- CuInS<sub>2</sub> (space group P3m1): r²SCAN net magnetic moment μ 0.00 μ_B/atom
- PtSnO<sub>4</sub> (space group I4<sub>1</sub>md): r²SCAN modulus of elasticity in shear 87 GPa, Young's modulus E 231 GPa
- ZnGa<sub>2</sub>GeN<sub>4</sub> (space group I-4): r²SCAN B<sub>0</sub> 193 GPa
- Mg<sub>6</sub>AgZn<sub>3</sub> (space group P6<sub>3</sub>mc), compare: mixture: DFT-LDA DFT-LDA atomic volume 18.30 Å³ per atom, LDA formation energy -0.099 eV/atom
- Cs<sub>3</sub>GaO<sub>3</sub> (space group C2/m): r²SCAN+U ρ 5.25 g/cm^3
- BaTeO3 (space group P41): r²SCAN calculated E<sub>gap</sub> 4.07 eV [expt.: BaTeO3 (P21/m): optical gap 3.8 eV (from a Tauc plot for direct transitions, at an unstated temperature, by diffuse reflectance, on a powder)]
- RbNa<sub>3</sub>Ta<sub>2</sub>W<sub>2</sub>O<sub>12</sub> (space group R-3m): r²SCAN volume 12.2 Å³ per atom
- Cr<sub>4</sub>Ga (space group R-3m): HSE calculated minimum direct band gap 0.43 eV
- orthorhombic SnWO<sub>4</sub>: r²SCAN+U calculated minimum direct band gap 1.65 eV, calculated E<sub>g</sub> (with SOC) 1.52 eV [expt.: band gap 1.7 eV (α, approximate); SnWO4 (β, cubic, P213): band gap 2.6 eV]
- Be3Sn2P4Se (space group P222): DD-r²SCANH with spin-orbit coupling calculated E<sub>gap</sub> 2.11 eV
- GeSbS (space group Pnna), temperature: 600, bands: hse06, carriers: electrons, doping: 19: strained cells' stresses (r²SCAN+rVV10) longitudinal modulus used as AMSET input 40 GPa
- Ni2Zn2Ga (space group P-3m1): r²SCAN B<sub>0</sub> 132 GPa
- HgPt3S4 (space group P21/c): r²SCAN+rVV10 ρ 9.67 g/cm^3, E<sub>compound</sub> − E<sub>competing</sub> phases 29 meV/atom, cohesive energy 4.36 eV/atom
- Tl3MnO4 (space group P63): r²SCAN+U volume 20.9 Å³ per atom
- KNaLiP<sub>7</sub> (space group P2<sub>1</sub>2<sub>1</sub>2<sub>1</sub>), temperature: 300: Boltzmann equation in PET-MAD, on a structure that the potential relaxed and DFT didn't MLIP-BTE ⟨κ<sub>lat</sub>⟩ at 300 K 0.37 W/(m·K), lattice contribution to the thermal conductivity at 300 K, maximum over all directions (Boltzmann transport, machine-learnt potential) 0.44 W/(m·K), lowest principal lattice thermal conductivity (LTC) at 300 K from a phonon BTE calculation with a machine learning potential (MLP) 0.27 W/(m·K), lattice thermal conductivity anisotropy ratio κ<sub>max</sub>/κ<sub>min</sub> at 300 K (BTE, machine-learned potential) 1.63, mean phonon thermal conductivity κ<sub>ph</sub> at 300 K for isotopically pure material (Boltzmann transport, machine-learned force field) 0.37 W/(m·K), avg. phonon linewidth/frequency (300 K, BTE, ML potential) 5.70 %
- Sb<sub>2</sub>S<sub>3</sub> (space group R-3m): HSE06 with spin-orbit coupling where it matters electron effective mass 0.25 m_0